Calculated properties

| Formula | Space group | Case | Functional | Remark | Result | observed |
|---|---|---|---|---|---|---|
| hexagonal close-packed Zn | - | +2.4% biaxial strain parallel to (0001) | DFT-r2SCAN | - | basal-plane resistivity due to electron-phonon scattering at 300 K 8.427 μΩ·cm; c-axis electron-phonon resistivity at 300 K 5.090 μΩ·cm; e-ph coupling constant 0.472; electronic mean free path ℓ at 300 K 14.21 nm | unstrained Zn (P63/mmc): resistivity 6 μΩ cm (along c, heading says room temperature, text says near 0 C), electron–phonon coupling constant 0.38 (by McMillan's formula, from Tc and Debye temperature, mu* = 0.1); unstrained Zn (hexagonal, P63/mmc): resistivity 5.9 μΩ cm (single crystal, in the basal plane, 298 K) |
| Ag | - | at a pressure of 3 GPa | DFT-r2SCAN | doubtful | mean density of states in a window of roughly ±0.2 eV centred on E_F 0.253 states/eV per atom | - |
| rock-salt CaSe | Fm3̄m, No. 225 | +2% biaxial strain parallel to (001), zero out-of-plane strain | GW (G0W0@PBEsol) | - | calculated band gap 3.6 eV | unstrained CaSe (Fm-3m): band gap 3.85 eV |
| antifluorite Na₂Se | - | at a pressure of 1 GPa | DFT (LDA) | - | volume per atom 24 Å3/atom | Na2Se (Fm-3m) at ambient pressure: volume 26.31 Å³/atom (diffraction) |
| AlB2-type ZrB₂ | - | +1.6% [112̄0] uniaxial strain, lateral dimensions fixed | DFT-PBEsol | - | resistivity ρ at 300 K 5 μΩ·cm | unstrained ZrB2 (AlB2-type hexagonal, P6/mmm): resistivity 10 μΩ cm (ceramic, 300 K, four-probe ac resistivity) |
| ZnO | - | - | AM05 | - | hole conductivity effective mass (directional harmonic mean) 0.442 m_0 | hole mass 0.59 m_e (overall value) |
| half-Heusler TiNiSi | - | - | DFT-PBEsol | without LO-TO splitting | maximum zone-center phonon frequency (no LO-TO splitting) 344 cm⁻¹ | - |
| wurtzite ZnS | - | at a pressure of 2.5 GPa | DFT-PBEsol | without LO-TO splitting | maximum zone-center phonon frequency (no LO-TO splitting) 352 cm⁻¹ | ZnS (F-43m) at ambient pressure: highest zone-centre phonon 277.5 cm⁻¹ (16 K, Raman scattering) |
| trigonal TiRuCN | P3m1, No. 156 | in the TiHfCN lattice | DFT-PBE | - | mean density of states in a window of roughly ±0.2 eV centred on E_F 0.582 states/eV per atom; Fermi-surface average of v_F 3.169 10⁵ m/s | - |
| LaAuGa | P63/mmc | - | PET-OMat-S (machine-learned potential) | - | enthalpy of formation -0.8 eV atom⁻¹ | - |
| calcite (CaCO₃) | - | at a pressure of 5 GPa | DFT-r2SCAN | - | cell parameter a 4.979 Å; lattice parameter c 16.31 Å; D_calc 2.848 g/cm3; mean nearest-neighbour (NN) spacing 1.492 Å; min. Ca–1NN distance 2.315 Å; first-shell Ca bond distance (max.) 2.315 Å | CaCO3 (calcite, R-3c) at ambient pressure: a = 4.993, c = 17.05 Å, density 2.71 g/cm³ (at STP) |
| cubic KVF₃ | Pm3̄m, No. 221 | in the KMgF₃ lattice | DFT-PBEsol | - | mean nearest-neighbour (NN) spacing 2.157 Å; ⟨d⟩ from the V site to its 6 NNs 1.992 Å | - |
| w-BN | - | - | DFT-PBE | - | calculated minimum direct band gap 8.282 eV | BN (hexagonal (layered), P63/mmc): smallest direct gap 6.42 eV (film, 300 K, photocurrent excitation spectroscopy) |
| rhombohedral MgCuO₂ | R3m, No. 160 | - | MACE-MPA-0 (machine-learned potential) | - | Voigt–Reuss–Hill shear modulus 30.99 GPa; Hill-averaged Young's modulus 85.53 GPa; elastic modulus C11 185.7 GPa; elastic modulus C12 109.4 GPa; elastic modulus C13 76.51 GPa; elastic modulus C33 177.7 GPa | - |
| trigonal ordered Ga₀.₅Al₀.₅N | P3m1, No. 156 | +3% biaxial strain parallel to (0001), zero out-of-plane strain | PW91+SOC | - | calculated minimum direct band gap 2.497 eV | - |
| 3C-SiC | - | - | DFT-PBEsol | - | cell parameter a 4.364 Å; D_calc 3.203 g/cm3; mean nearest-neighbour (NN) spacing 1.890 Å; min. C–1NN distance 1.890 Å; first-shell C bond distance (max.) 1.890 Å | a = 4.36 Å (3C, 300 K), density 3.2 g/cm³ (3C, 300 K) |
| CaO | - | - | DFT (LDA) | - | Voigt–Reuss–Hill shear modulus 86.95 GPa; Hill-averaged Young's modulus 213.0 GPa; elastic modulus C11 260.9 GPa; elastic modulus C12 63.13 GPa; elastic modulus C44 79.78 GPa; max. Γ phonon freq. (computed cell) 393.1 cm⁻¹ | shear modulus 81 GPa (rock salt, 298 K, Hill average of single-crystal constants, ultrasonic pulse), Young's modulus 200 GPa (ceramic), C11 221.89 GPa (rock salt, 298 K, sound velocities), C12 62.4 GPa (298 K, quoted from Dragoo and Spain), C44 80.6 GPa (lime, single crystal, 298 K) |
| tetragonal AlBP₂ | P4̄m2, No. 115 | at a pressure of 5 GPa | DFT-PBEsol | - | volume strain ε_V -3.936 % | - |
| tetragonal TlInSe₂ | I4/mcm, No. 140 | - | DFT (LDA) | - | calculated minimum direct band gap 0.184 eV | smallest direct gap 1.36 eV (TlSe type, single crystal, forbidden direct transition, extrapolated to zero pressure, optical absorption) |
| hexagonal Pt₃Ir | P6̄m2, No. 187 | - | DFT-PBEsol | - | resistivity ρ at 300 K 22 μΩ·cm | - |
| ScAu | Pm-3m | - | DFT (LDA) | - | volume per atom 18 Å3/atom | volume 19.14 Å³/atom (diffraction) |
| rhombohedral AlH₃ | R3̄c, No. 167 | at a pressure of 4.5 GPa | HSE06@PBE | - | calculated minimum direct band gap 4.294 eV | AlH3 (R-3c) at ambient pressure: optical gap 3.72 eV (powder, UV-vis diffuse reflectance absorption edge) |
| C15 CaPt₂ | Fd3̄m, No. 227 | - | DFT-PBEsol | - | volume per atom 18 Å3/atom | - |
| AlB2-type NbB₂ | P6/mmm, No. 191 | - | DFT-PBE | doubtful | mean density of states in a window of roughly ±0.4 eV centred on E_F 0.322 states/eV per atom | - |